| Compound | Space group | Case | experiment | Method | Shear sound speed (polycrystalline) [km s⁻¹] | Elastic-constant Debye temperature T_D [K] |
|---|---|---|---|---|---|---|
| CrC | P6̄m2 | keeping the WC lattice | - | DFT (PBEsol) | 4.954 | 737.5 |
| SiGe | Imm2 | - | - | DFT (r2SCAN) | 4.022 | 476.9 |
| TiSiO₄ | Cmmm | - | - | DFT (PBE) | 5.910 | 926.3 |
| Al₄P₂AsSb | P4̄2m | - | - | DFT (LDA) | 3.540 | 415.1 |
| Pb₂SSe | Imma | - | - | PET-MAD-S 1.6 (machine-learned potential) | 1.783 | 194.7 |
| GaAl₅N₆ | R3 | - | - | DFT (PBEsol) | 5.584 | 840.3 |
| Sc5GaN6 | P-6m2 | - | - | DFT (r2SCAN) | 4.285 | 607.0 |
| ScInAl2N4 | Aem2 | - | - | PET-OMat-S (machine-learned potential) | 4.117 | 584.7 |
| Cu | Fm3̄m | - | transverse speed of sound 2300 m/s (fcc), Debye temperature 345 K (0 K, from elastic constants) | DFT (r2SCAN) | 2.511 | 372.6 |
| Hf2SnSiO8 | Immm | - | - | MACE-MPA-0 (machine-learned potential) | 3.715 | 547.2 |
| InAlAsSb | Pmm2 | - | - | DFT (PBEsol) | 2.355 | 256.0 |
| LiSbTe₂ | Fd3̄m | - | - | PET-OMat-S (machine-learned potential) | 1.795 | 194.1 |
| TaW | Cmmm | - | - | DFT (PBE) | 2.067 | 269.2 |
| BC8 Si | - | - | Debye temperature 517 K (polycrystal, calorimetric, low-temperature heat capacity); Si (Fd-3m): transverse speed of sound 5.84 km/s (approximate, anisotropic) | PET-OMAD-S (machine-learned potential) | 3.865 | 490.9 |
| Pb2ScTaO6 | Amm2 | - | - | DFT (PBEsol) | 2.426 | 338.2 |
| CrMoN₂ | P3̄m1 | P3̄m1 ordered phase, 12% dissimilar pairs | - | MACE-MPA-0 (machine-learned potential) | 4.620 | 731.5 |